Computed values

[r2SCAN meta-GGA] MgPbF6 [R-3]: computed smallest direct gap = 4.073 eV
[HSE06 hybrid DFT] MgCdS2 [P-4m2], (100) surface, 6.1 Å film: computed smallest direct gap = 3.188 eV
[r2SCAN meta-GGA] ScAlO3, (010) film, about 8 Å thick (on the ordered crystal's own axes): computed smallest direct gap = 4.287 eV
[HSE06 hybrid DFT] BaAgP [P6_3/mmc]: computed smallest direct gap = 1.097 eV
[GW (G₀W₀@PBEsol)] SrAu2SiSe4 [I222]: computed smallest direct gap = 2.356 eV
[BLYP+D3] HgZn2Se2Te [P3m1], (11-20) surface, 8.4 Å thick film: computed smallest direct gap = 1.420 eV
[DFT (PBEsol)] Ca3InN3 [Cmcm]: computed smallest direct gap = 0.156 eV
[r²SCAN+D3(BJ)] In3GaAl2N6 [C2]: computed smallest direct gap = 1.484 eV
[mBEEF] ScBiO3 [Pnma], (100) surface, 8.8 Å film: computed smallest direct gap = 2.589 eV
[N12-SX] Cs2PbF2Cl2 [I4/mmm]: computed smallest direct gap = 4.625 eV, hole mass (harmonic mean over directions) = 0.761 m_e
[HSE06 hybrid DFT] InSnI3 [R-3]: computed smallest direct gap = 2.565 eV
[DFT (PBEsol)] InAl3P3As [Cm], (010) surface, 7.9 Å thick film: computed smallest direct gap = 1.520 eV
[GW (G₀W₀@r²SCAN)] MgPbSnSe3 [P3m1], (11-20) surface, 6.2 Å thick film: computed smallest direct gap = 1.615 eV
[HSEsol] Fr4RbBr5 [Immm], (100) surface, 7.7 Å thick film: computed smallest direct gap = 4.271 eV
[HSE06 hybrid DFT] alpha-GaBr2, (001) surface, 5.0 Å thick film: computed smallest direct gap = 4.430 eV
[DFT (PBEsol)] LiCl [F-43m]: computed smallest direct gap = 5.883 eV; vs measured: LiCl (Fm-3m): band gap = 9.4 eV
[r²SCAN+D3(BJ)-ATM] KLuO2 [R-3m]: computed smallest direct gap = 4.364 eV
[r²SCAN+D3(BJ)] Cd2HgS2Se [Imm2], (010) surface, 6.3 Å thick film: computed smallest direct gap = 1.522 eV
[DFT (PBEsol)] K2NaSbO4 [I-4], (100) surface, 15.3 Å film: computed smallest direct gap = 2.495 eV
[r²SCAN+SOC] BaBiS2F [P4/nmm], (101) surface, 11.8 Å thick film: computed smallest direct gap = 0.362 eV
[EV93] Gd2S3-type Y2O3, (001) surface, 19.2 Å thick film: computed smallest direct gap = 2.200 eV; vs measured: bulk Y2O3 (bixbyite, Ia-3): band gap = 5.5 eV
[DFT (PBEsol)] KInGe2O6 [C2/c], (001) surface, 5.4 Å thick film: computed smallest direct gap = 1.040 eV
[DFT (PBEsol)] Ba2SrS3, (100) slab, ~11 Å thick ({110} of the parent cubic lattice), outermost Ba replaced by Ca: computed smallest direct gap = 1.569 eV
[r2SCAN meta-GGA] AgBGeO4 [I-4], (100) surface, 12.1 Å thick film: computed smallest direct gap = 1.990 eV
[HISS] wolframite-type MgMoO4, (001) surface, 4.9 Å thick film: computed smallest direct gap = 6.177 eV; vs measured: bulk MgMoO4 (C2/m): band gap = 4.97 eV (single crystal, optical absorption edge)
[HSE06 hybrid DFT] MoSTe [Imm2]: computed smallest direct gap = 1.530 eV
[HISS+SOC] MgPb4Se5 [C2/m], (100) surface, 18.3 Å thick film: computed smallest direct gap = 1.215 eV
[HSE06+D3] ZnTe [R-3m], atomically thin sheet, 3-layer-thick film: computed smallest direct gap = 1.798 eV, hole mass (harmonic mean over directions) = 0.304 m_e; vs measured: bulk ZnTe (sphalerite, F-43m): band gap = 2.25 eV (at Γ)
[TASK] Y2Sc2AlN5 [C2/m], (110) surface, 12.1 Å film: computed smallest direct gap = 1.757 eV
[HISS] ScIrO4 [P2_1/c] (remark: doubtful): computed smallest direct gap = 0.350 eV
[optB88-vdW] KScSe2 [R3m], (11-20) surface, 5.9 Å film: computed smallest direct gap = 1.266 eV
[DFT (PBEsol)] SnGe4C [Cm], (010) surface, 7.6 Å thick film: computed smallest direct gap = 0.325 eV